Within r²SCAN, intermetallic MnNiCd$_{6}$ (#123) is found to have a magnetic moment of 0.47 μB/atom.

NiFe (I41/amd) was studied in HSE12s, where its density of states within about 0.2 eV of the Fermi level equals 0.281 states/eV per atom, its spin polarisation near the Fermi level equals -29.55 % and its largest spin moment on one atom equals 3.477 μB. Measurements on NiFe (alloy, Fm-3m) find an ordered moment of 2.6 μB (for Fe, neutron diffuse scattering).

The (010) surface of Sr6GeN2 (C2/m) (10.5 Å film) was studied in HSEsol, where its work function equals 2.55 eV.

A (0001)-oriented surface of NiGeO$_{3}$ (#148) (18.2 Å thick) was studied in r²SCAN+rVV10, where its magnetic moment equals 0.40 μB/atom.

Within r²SCAN, Pt5SbSi (P4/mmm) is found to have a volume of 16.1 Å³/atom.

Within HSE06, Si substituting for P in K2P2O5F2 (C2/c) (1 in 8) is found to have a lattice constant a of 13.02 Å, a lattice constant b of 7.823 Å, a lattice constant c of 7.283 Å, a mean distance from the doped site to its 4 nearest neighbours of 1.605 Å and a change in volume per atom of 0.686 %.

Within LDA, a neutral Ga-site vacancy (VGa) (site 5 of 6) in Ga$_{8}$N$_{7}$P (#8) (periodic cell with 32 atoms) (remark: doubtful: the moment doesn't fit the electron count, so bands are partly filled on this k-mesh) is found to have a net spin moment of the cell of 1.443 μB and a largest spin moment on one atom of 0.187 μB.

Within r²SCAN, MgFe$_{3}$C (magnesium iron carbide) (#166) is found to have a density of states within about 0.4 eV of the Fermi level of 0.812 states/eV per atom, a spin polarisation near the Fermi level of -59.22 % and a largest spin moment on one atom of 2.424 μB.

Within PET-OMat-S (machine-learned potential), a (110)-oriented surface of intermetallic ScHfCoZn (#99) (9.0 Å thick) is found to have a surface energy of 1.36 J/m2.

A (10$\bar{1}$0)-oriented surface of intermetallic NiAgCu$_{4}$ (#164) (4.5 Å thick) was studied in SevenNet-l3i5 (machine-learned potential), where its surface energy equals 1.26 J/m2.

Within r²SCAN, Re substituting for Pt in A15 Cr3Pt (Pm-3n) (12.5% Re) is found to have a lattice constant a of 4.638 Å, a mean distance from the doped site to its 12 nearest neighbours of 2.561 Å and a change in volume per atom of 0.117 %.

Within mBEEF, neutral antisite Pt on the Mg sublattice (PtMg) in Cu3Au-type Pt$_{3}$Mg (32-site supercell, μ_Pt at the Pt-rich limit) (remark: doubtful: it includes the strain energy of another functional's geometry) is found to have a formation energy of 0.07 eV.

Cl substituting for O (site 5 of 7) in BaV2P4O14 (P-1) (1 in 28) was studied in r²SCANh, where its computed widest gap near the Fermi level equals 1.165 eV, its computed gap between filled and empty levels equals 0.299 eV, its net spin moment of the cell equals 9 μB and its largest spin moment on one atom equals 1.979 μB.

Within r²SCAN, a substitutional Zr impurity at the Hf site (ZrHf) in HfNi$_{2}$Si$_{2}$ (hafnium nickel silicide) (#129) (site fraction 1/8) is found to have a substitution energy of -0.32 eV.

Within MACE-MPA-0 (machine-learned potential), ilmenite TiSnO$_{3}$ (remark: doubtful: it includes the strain energy of another functional's geometry) is found to have a formation energy of -2.50 eV/atom.

A (010)-oriented surface of NbVMo$_{2}$B$_{4}$ (niobium vanadium molybdenum boride) (#38) (4.7 Å thick) was studied in r²SCAN, where its density of states within about 0.2 eV of the Fermi level equals 0.738 states/eV per atom.